Calculated properties

Na2CdGe2S6 in #9 by revPBE (remark: it relaxed far from the starting structure) → cell volume per atom 28.6 Å^3/atom [experiment: volume 23.99 Å³/atom (296 K, diffraction)]
LiInS2 in #33 by RPBE → cell volume per atom 24.5 Å^3/atom [experiment: volume 22.43 Å³/atom (diffraction)]